Simulation summary

Compound & Symmetry & Method & Cell volume per atom [Å3/atom] & lab value \\
\hline
half-Heusler MgCuSb & #216 & mBEEF & 19 & volume 19.55 Å³/atom (diffraction) \\